Simulation summary

| Compound | Symmetry | System | Functional | Result | experiment |
|---|---|---|---|---|---|
| Al4 Ga1 N8 Sc3 | Cm, #8 | Ti-on-Sc substitution (site 1 of 3), 1 out of 6 | HSE06 | theoretical largest eigenvalue gap in the neighborhood of the Fermi level 2.697 eV; theoretical HOMO-LUMO energy gap ΔE$_{HL}$ 1.630 eV; total spin magnetic moment of the cell 1 μ_B; largest local magnetic moment (spin contribution) 0.709 μ_B | - |
| CuGa3P2Se2 | P-4m2 | - | TASK | theoretical largest eigenvalue gap in the neighborhood of the Fermi level 1.297 eV; theoretical HOMO-LUMO energy gap ΔE$_{HL}$ 1.297 eV | - |
| C5 Ge1 Si4 Sn2 | P2, #3 | neutral C vacancy defect (site 2 of 3), 48-atom simulation cell | HSE06 | theoretical largest eigenvalue gap in the neighborhood of the Fermi level 0.440 eV; theoretical HOMO-LUMO energy gap ΔE$_{HL}$ 0.440 eV | - |
| famatinite-type In$_3$GaAs$_4$ | I-42m, #121 | neutral In on the Ga site, 32-atom simulation cell | HSEsol | theoretical largest eigenvalue gap in the neighborhood of the Fermi level 0.468 eV; theoretical HOMO-LUMO energy gap ΔE$_{HL}$ 0.468 eV | undoped In3GaAs4 (alloy, F-43m): band gap 0.57 eV (13 K, photoluminescence) |
| S4 Se3 Zn7 | Cm, #8 | - | HSE06 | theoretical largest eigenvalue gap in the neighborhood of the Fermi level 2.714 eV; theoretical HOMO-LUMO energy gap ΔE$_{HL}$ 2.714 eV | - |
| B2NP | Pmc21 | S substituting for P, 1 in 16 | HSE06 | theoretical largest eigenvalue gap in the neighborhood of the Fermi level 1.754 eV; theoretical HOMO-LUMO energy gap ΔE$_{HL}$ 0.000 eV | - |
| Ga8 S3 Te5 | P3m1, #156 | Sb-on-S substitution (site 2 of 3), 1 out of 9 | r2SCAN+rVV10 | theoretical largest eigenvalue gap in the neighborhood of the Fermi level 0.523 eV; theoretical HOMO-LUMO energy gap ΔE$_{HL}$ 0.000 eV | - |
| Hg1 S1 Se1 Zn1 | Cm, #8 | with -3% equibiaxial strain parallel to (10-10) in the ordered crystal's frame | HSE06 | theoretical largest eigenvalue gap in the neighborhood of the Fermi level 1.259 eV; theoretical HOMO-LUMO energy gap ΔE$_{HL}$ 1.259 eV | - |